DFT results

r²SCAN run on Hf3ZrC2N2 (space group P4mm) finished: average DOS within approximately ±0.2 eV of the Fermi level = 0.188 states/eV per atom
LDA run on Ni2AuIn3 (space group Cmmm) finished: average DOS within approximately ±0.2 eV of the Fermi level = 0.512 states/eV per atom
M06-SX run on TaCo2Al (space group Fm-3m) finished: average DOS within approximately ±0.2 eV of the Fermi level = 0.141 states/eV per atom, DOS spin polarization near EF = 56.02 %, max. atomic spin moment ms = 1.417 μ_B; vs measured: ordered moment 0.75 μB (for Co)
r²SCAN run on PbGe9 (space group I-4m2) finished: average DOS within approximately ±0.2 eV of the Fermi level = 0.042 states/eV per atom
rMS-RPBEl run on Ca2BiSb2 (space group Immm), biaxial ε∥ = -2.4%, (100) plane finished: average DOS within approximately ±0.2 eV of the Fermi level = 0.395 states/eV per atom, E_strained − E_unstrained = 7.073 meV per atom, average of the two in-plane principal stresses (tension taken as positive) = -1.452 GPa
GGA-PBEsol run on BaZn2Sn (space group R-3m) finished: average DOS within approximately ±0.2 eV of the Fermi level = 0.646 states/eV per atom, average Fermi velocity = 4.828 10⁵ m/s, polycrystalline shear modulus in the Voigt-Reuss-Hill approximation = 15.70 GPa, polycrystalline Young's modulus (Hill) = 41.47 GPa, c11 = 72.22 GPa, c12 = 32.08 GPa
optB88-vdW run on NbCo2B4 (space group Immm) finished: average DOS within approximately ±0.2 eV of the Fermi level = 0.308 states/eV per atom
r²SCAN run on SrPtP (space group P63/mmc) finished: average DOS within approximately ±0.2 eV of the Fermi level = 0.484 states/eV per atom, direction-averaged Drude plasma frequency = 5.052 eV, ab-plane unscreened plasma frequency = 6.132 eV, ωp ∥ c = 1.175 eV, ⟨ρλ⟩ (orientational average) = 15.22 10⁻¹⁶ Ω m², ab-plane ρ × λ = 10.50 10⁻¹⁶ Ω m²
HISS run on Ti3In (space group I4/mmm) finished: average DOS within approximately ±0.2 eV of the Fermi level = 0.526 states/eV per atom, average Fermi velocity = 4.129 10⁵ m/s
HISS run on FeGa2Si (space group P63/mmc) finished: average DOS within approximately ±0.2 eV of the Fermi level = 0.264 states/eV per atom
GGA-PBEsol run on L12 FePd3 (space group Pm-3m), at a pressure of 10 GPa finished: average DOS within approximately ±0.2 eV of the Fermi level = 0.934 states/eV per atom, average Fermi velocity = 2.982 10⁵ m/s, DOS spin polarization near EF = -49.21 %, max. atomic spin moment ms = 3.277 μ_B; vs measured: FePd3 (ordered AuCu3 type, Pm-3m) at ambient pressure: ordered moment 2.73 μB (for Fe)
GGA-PBEsol run on HfNiBi (space group F-43m), biaxial ε∥ = +1.5%, (110) plane finished: average DOS within approximately ±0.2 eV of the Fermi level = 0.596 states/eV per atom, average Fermi velocity = 4.722 10⁵ m/s, E_strained − E_unstrained = 4.365 meV per atom, average of the two in-plane principal stresses (tension taken as positive) = 2.278 GPa
AM05 run on NiCu2Sn (space group Amm2) finished: average DOS within approximately ±0.2 eV of the Fermi level = 0.440 states/eV per atom
MS1 run on Fe2Co3 (space group I4/mmm) finished: average DOS within approximately ±0.2 eV of the Fermi level = 0.377 states/eV per atom, DOS spin polarization near EF = -22.57 %, max. atomic spin moment ms = 2.835 μ_B
LDA run on MgTiCu4 (space group F-43m) finished: average DOS within approximately ±0.2 eV of the Fermi level = 0.588 states/eV per atom
r2SCAN+rVV10 run on HfWSe4 (space group C2/m) finished: average DOS within approximately ±0.2 eV of the Fermi level = 0.524 states/eV per atom
GGA-PBEsol run on Sc2AgSn (space group Fm-3m) finished: average DOS within approximately ±0.2 eV of the Fermi level = 1.099 states/eV per atom, average Fermi velocity = 1.887 10⁵ m/s, polycrystalline shear modulus in the Voigt-Reuss-Hill approximation = 30.47 GPa, polycrystalline Young's modulus (Hill) = 81.78 GPa, c11 = 101.6 GPa, c12 = 78.48 GPa
r2SCAN+SOC run on BaPdInZn2 (space group I4mm) finished: average DOS within approximately ±0.2 eV of the Fermi level = 0.532 states/eV per atom
HISS run on MnCo4Ga3 (space group R-3m) finished: average DOS within approximately ±0.2 eV of the Fermi level = 0.315 states/eV per atom, DOS spin polarization near EF = -44.93 %, max. atomic spin moment ms = 4.205 μ_B
HSE run on La2AgZn3 (space group Cm) finished: average DOS within approximately ±0.2 eV of the Fermi level = 0.737 states/eV per atom
rev-vdW-DF2 run on TiAgAu (space group I4mm), fixed TiPtAu cell finished: average DOS within approximately ±0.2 eV of the Fermi level = 0.605 states/eV per atom, average Fermi velocity = 2.224 10⁵ m/s, DOS spin polarization near EF = 24.86 %, max. atomic spin moment ms = 0.304 μ_B
HSE run on CoB (space group Cmcm), +1.12% shear deformation between [010] and [100] finished: average DOS within approximately ±0.2 eV of the Fermi level = 0.178 states/eV per atom, average Fermi velocity = 4.639 10⁵ m/s, E_strained − E_unstrained = 0.539 meV per atom, shear stress = 2.048 GPa
r2SCAN+D3(BJ) run on IrIn6 (space group P4/mmm), -1% biaxial strain in the (001) plane finished: average DOS within approximately ±0.2 eV of the Fermi level = 0.459 states/eV per atom, E_strained − E_unstrained = 1.118 meV per atom, average of the two in-plane principal stresses (tension taken as positive) = -0.815 GPa
GGA-PBEsol run on CuInSi2O6 (space group R32) finished: average DOS within approximately ±0.2 eV of the Fermi level = 0.446 states/eV per atom
HISS run on LaSc2NC2 (space group P-3m1) finished: average DOS within approximately ±0.2 eV of the Fermi level = 0.551 states/eV per atom
r2SCAN+rVV10 run on Ba2CoAuN (space group P4/mmm) finished: average DOS within approximately ±0.2 eV of the Fermi level = 0.437 states/eV per atom
HSE run on RuAl7 (space group Cmmm) finished: average DOS within approximately ±0.2 eV of the Fermi level = 0.392 states/eV per atom
HSE run on Ru2NiAl3 (space group Cmmm) finished: average DOS within approximately ±0.2 eV of the Fermi level = 0.173 states/eV per atom
r²SCAN run on MoN (space group P63/mmc), at a pressure of 6 GPa finished: average DOS within approximately ±0.2 eV of the Fermi level = 0.353 states/eV per atom
r²SCAN run on NbAuAl2 (space group P4/mmm) finished: average DOS within approximately ±0.2 eV of the Fermi level = 0.309 states/eV per atom, average Fermi velocity = 5.164 10⁵ m/s
rMS-RPBEl run on Ti3Co2Cu (space group P4/mmm), (001) plane strained biaxially by +3%, remaining dimensions unchanged finished: average DOS within approximately ±0.2 eV of the Fermi level = 0.669 states/eV per atom, DOS spin polarization near EF = 31.35 %, max. atomic spin moment ms = 1.453 μ_B
LDA (VWN) run on Pt finished: average DOS within approximately ±0.2 eV of the Fermi level = 1.837 states/eV per atom, average Fermi velocity = 4.220 10⁵ m/s, direction-averaged Drude plasma frequency = 8.716 eV, ⟨ρλ⟩ (orientational average) = 3.491 10⁻¹⁶ Ω m²; vs measured: plasma energy 5.15 eV (Drude fit by eye to infrared optical constants)